DFT results

With r2SCAN+rVV10, we obtain for the (10-1) surface of alpha-Bi2O3 (space group P21/c) a surface energy σ of 0.59 J m⁻².
With r2SCAN, we obtain for Cu7Al (space group #225) a formation energy from the elements of -0.09 eV/atom.
Calculations on InGa2Ta3N8 (space group #212) (ISPIN = 1) with r2SCANh yield a computed electronic band gap of 1.43 eV.
Calculations on Nb3V3O8 (space group #11) (double counting: following, bands: r2scan, kelvin: 600, wavelength: 633) with r2SCAN+DMFT at 600 K with no U on the anions, paramagnetic, at long wavelengths yield a zero-frequency electronic refractive index n(0) within DMFT of 3.23.
With r2SCAN, we obtain for a (110) slab of LaCu3O4 (space group #223) a work function φ of 5.20 eV.
With r2SCAN, we obtain for Os2Si (space group #62) a formation energy from the elements of -0.10 eV/atom.
Calculations on ordered Mg0.25Hg0.75As4 (space group #1) with r2SCAN yield a G-modulus of 17 GPa and a Young's modulus of 44 GPa.
Calculations on LiY3MgAs4 (space group #10) with r2SCAN+rVV10 yield a bulk modulus K of 73 GPa.
Calculations on ScTi2N3 (space group #164) (double counting: following, bands: r2scan, kelvin: 600, wavelength: 633) with r2SCAN+DMFT at 600 K with no U on the anions, paramagnetic, from the conductivity under 0.5 eV yield a DMFT plasma frequency from the optical conductivity below 0.5 eV of 5.41 eV.
With r2SCAN, we obtain for K3Bi3Ti4V2O18 (space group #3) a computed electronic band gap of 1.43 eV.
Calculations on Ga2SnTe4 (space group I4) with r2SCAN+rVV10 yield an average volume per atom of 31.4 Å³ per atom.
With r2SCAN, we obtain for CrFeNi2B4 (space group #25) a G-modulus of 160 GPa and a Young's modulus of 401 GPa.
With HSEsol, we obtain for ordered InSe0.5S0.5 (space group #160) a formation energy from the elements of -0.62 eV/atom.
Calculations on BSBr (space group P212121) with r2SCAN+rVV10 yield an average volume per atom of 23.4 Å³ per atom. When BSBr (P21/c) is measured, the volume is 26.09 Å³/atom (diffraction).
With r2SCAN, we obtain for the (001) surface of AgCuCdSiSe4 (space group I-4) a surface energy σ of 0.27 J m⁻².
With r2SCAN, we obtain for β-trilithium tantalate a formation energy from the elements of -2.71 eV/atom.
Calculations on YTcRu (space group #63) with r2SCAN yield a bulk modulus K of 177 GPa.
With r2SCAN, we obtain for a (331) slab of TaVTc2 (space group #225) a work function φ of 4.32 eV.
Calculations on Mg2ZnV2O8 (space group #4) with HSE06 yield a phonon thermal conductivity along a at 300 K from the BTE with HSE06 force constants of 2.15 W/(m·K), a κph,b (300 K, HSE06 BTE) of 1.74 W/(m·K), a HSE06 lattice thermal conductivity κ_lat in the c direction at 300 K from the phonon Boltzmann equation of 2.96 W/(m·K), a κ-weighted median phonon MFP (HSE06, BTE, 300 K) of 14.2 nm, an isotopically pure mean κL at 300 K (HSE06, BTE) of 2.30 W/(m·K) and a HSE06-BTE ratio of four-phonon to total scattering for heat-conducting modes at T = 300 K of 10.0 %.
Calculations on SrLaNiO4 (space group I4mm) with r2SCAN yield a mass density of 6.42 g cm⁻³, an energy relative to competing phases of 10 meV per atom, a cohesion energy of 5.76 eV/atom and a DOS at the Fermi level of 0.07 per eV per atom.
With r2SCAN, we obtain for Li4MgGa2 (space group #166) a formation energy from the elements of -0.22 eV/atom.
With r2SCAN+rVV10, we obtain for W4Al3B4 (space group Immm) a formation energy from the elements of -0.25 eV/atom.
Calculations on Ir3Ge7 (space group #229) with r2SCAN yield a formation energy from the elements of -0.23 eV/atom.
Calculations on a (130) slab of LiScPt (space group #63) with r2SCAN+rVV10 yield a surface energy σ of 1.32 J m⁻².
With r2SCAN+rVV10, we obtain for Sn5S6 (space group #12) a mass density of 4.88 g cm⁻³, an energy relative to competing phases of 91 meV per atom, a cohesion energy of 3.68 eV/atom and a DOS at the Fermi level of 0.31 per eV per atom.
With HSE06, we obtain for BaWO3F2 (space group #31) a computed electronic band gap of 5.53 eV.
Calculations on BaSr2CaSnSeS4 (space group P1) with r2SCAN+rVV10 yield a bulk modulus K of 47 GPa.
Calculations on a (013) slab of Nb3CN (space group #70) with r2SCAN yield a work function φ of 3.56 eV.
Calculations on BaPbTi2O6 (space group #107) with MPB, on r2SCAN with the gap of HSE06 yield a minimum waveguide pitch (two guides, λ = 532 nm) of 676 nm.
Calculations on copper(II) titanate (space group #2) with derived from displacements and Berry phases for the dielectric response (r2SCAN+U) yield a lowest polar transverse optical phonon frequency ωTO of 131 1/cm.
Calculations on Cd2AsI (space group #31) with r2SCAN+rVV10 yield an average volume per atom of 33.0 Å³ per atom.
With Boltzmann equation in r2SCAN+U, we obtain for Mg4VO5 (space group #166) (temperature: 300) (remark: without scattering by spins) a r2SCAN+U direction-averaged lattice thermal conductivity κL at 300 K of 27.4 W/(m·K), a lattice thermal conductivity along the least conductive direction at 300 K (BTE, r2SCAN+U) of 19.59 W/(m·K) and a κL,max/κL,min at 300 K from the r²SCAN+U phonon BTE of 1.59.